Calculations on HfTi$_{3}$N$_{2}$ [Amm2] (ε_[010] = -0.5%, uniaxial) with PET-MAD-S 1.6 (machine-learned potential) yield a volume of 13 Å³ per atom.
With LDA, we obtain for WPI [P$\bar{6}$m2] (remark: doubtful: it includes the strain energy of another functional's geometry) a formation energy of 0.1 eV per atom.
With r2SCAN, we obtain for an ultrathin sheet of WReS$_{4}$ (-1% in-plane uniaxial strain perpendicular to the shortest lattice vector) a density of states within about 0.2 eV of the Fermi level of 0.450 states/eV per atom.
With PBE, we obtain for Fe$_{3}$Ag$_{2}$Co$_{3}$Ga$_{2}$ [P4mm] a volume of 13 Å³ per atom.
With SCAN, we obtain for SnGe3Se3Te [Pm] (remark: doubtful: it includes the strain energy of another functional's geometry) a formation energy of -0.2 eV per atom.
Calculations on HfNi$_{2}$Si$_{2}$ [I4/mmm] with PBEsol yield a density of states within about 0.2 eV of the Fermi level of 0.516 states/eV per atom.
With PBE, we obtain for 2H-silver indium oxide (under biaxial strain of -3% in the (0001) plane, other dimensions fixed) (remark: doubtful: the differences between the cells may be largely numerical noise or rounding) a mean electron effective mass of 0.29 electron masses.
In the lab, CuGaTe2 (chalcopyrite, I-42d) shows a bulk modulus of 44 GPa. Calculations on copper gallium ditelluride [R3m] with PBEsol yield a bulk modulus of 54 GPa.
Calculations on Nb$_{2}$ZrO$_{6}$ [Immm] ((001) in-plane biaxial strain of -0.75%) with PBEsol yield a density of states within about 0.2 eV of the Fermi level of 0.989 states/eV per atom.
Calculations on HgP$_{4}$ [P2$_{1}$/c] with r2SCAN yield a calculated band gap of 0.8 eV.
Calculations on Zn4S3Te [Cm] with r2SCAN yield a mean electron effective mass of 0.19 electron masses.
Calculations on Ga$_{3}$AlP$_{4}$ [R3m] (under 4.5 GPa) with PBE yield a change in volume of -4.999 %.
Calculations on MgZn$_{3}$O$_{4}$ [Pm] with MACE-MPA-0 (machine-learned potential) yield a formation energy of -1.9 eV per atom.
Experimentally, SrHfO3 (orthorhombic perovskite, Pnma) has a density of 7.6 g/cm³. With PBE, we obtain for strontium hafnium oxide [Imma] a density of 7.504 g/cm³, a mean distance to the nearest neighbour of 2.177 Å, a lattice constant a of 5.824 Å, a lattice constant b of 8.183 Å, a lattice constant c of 5.834 Å and a mean distance from the Hf site to its 6 nearest neighbours of 2.088 Å.
With LDA, we obtain for Al2AsSb [P-4m2] a mean electron effective mass of 0.14 electron masses.
With rev-vdW-DF2, we obtain for an ultrathin sheet of HfMoS$_{4}$ a density of states within about 0.2 eV of the Fermi level of 0.524 states/eV per atom.
Calculations on Cd$_{7}$ZnS$_{4}$Te$_{4}$ [R3m] (ε_[0001] = +2%, uniaxial) with Stillinger-Weber (force field) yield an energy relative to the unstrained cell of 2.706 meV/atom and a uniaxial stress, positive in tension of 1.539 GPa.
Calculations on titanium orthosilicate [Cmmm] with PBEsol+U yield a lowest optical phonon at the zone centre (negative if imaginary) of 161.8 cm⁻¹.
Calculations on CdZnSeS [Pmm2] with PBE (remark: doubtful) yield a mean electronic relative permittivity of 6.955.
Calculations on δ-tungsten mononitride (ε_[11$\bar{2}$0] = +1.5%, uniaxial) with MACE-MPA-0 (machine-learned potential) yield an energy relative to the unstrained cell of 3.609 meV/atom and a uniaxial stress, positive in tension of 7.681 GPa.
Calculations on rhombohedral perovskite cesium tribromogermanate with r2SCAN yield a volume of 36 Å³ per atom.
As measured, SnO (P4/nmm) has a formation enthalpy of -70 kcal/mol. With LDA, we obtain for α-SnO [P4/nmm] a formation energy of -1.5 eV per atom.
Calculations on α-AuO$_{2}$F$_{6}$ with LDA yield a calculated band gap of 0.0 eV.
Calculations on BaAgFeAs$_{2}$ [F222] with r2SCAN yield a net magnetic moment of 0.0 μB per atom.
Calculations on AlInO$_{3}$ [R3c] (ε_[11$\bar{2}$0] = -3%, uniaxial) with HSE06@PBE yield a calculated band gap of 4.3 eV.
With HSE06@PBE, we obtain for Ge$_{5}$Si$_{3}$ [P3m1] ((0001) in-plane biaxial strain of +1.5%) a calculated band gap of 0.7 eV.
Experiment gives unstrained PtSn4 (Ccce) a volume of 23.39 Å³/atom (diffraction). With AM05, we obtain for PtSn$_{4}$ [Ccce] ((001) in-plane biaxial strain of +0.75%) a volume of 24 Å³ per atom.
Calculations on molybdenum monophosphide [P6$_{3}$/mmc] (NiAs-type before relaxation) with PBE yield a formation energy of -0.6 eV per atom.
Calculations on Na2MnGeS4 [I-42m] (-3.6% biaxial strain in the (110) plane, other dimensions held) with LDA yield a calculated band gap of 1.3 eV.
Calculations on TiNiAl$_{2}$ [I4/mmm] (ε_[001] = +1.5%, uniaxial) with PBE yield a lowest optical phonon at the zone centre (negative if imaginary) of 141.3 cm⁻¹.
With WC, we obtain for GaAl [Cm] (sheared by +6.75% between the [001] and [010] axes) a density of states within about 0.2 eV of the Fermi level of 0.383 states/eV per atom, an energy relative to the unstrained cell of 5.175 meV/atom and a shear stress of 1.283 GPa.
With PBE, we obtain for GeSi$_{4}$C$_{5}$ [P3m1] an elastic constant C13 of 50.25 GPa, an elastic constant C33 of 513.6 GPa and an elastic constant C44 of 150.3 GPa.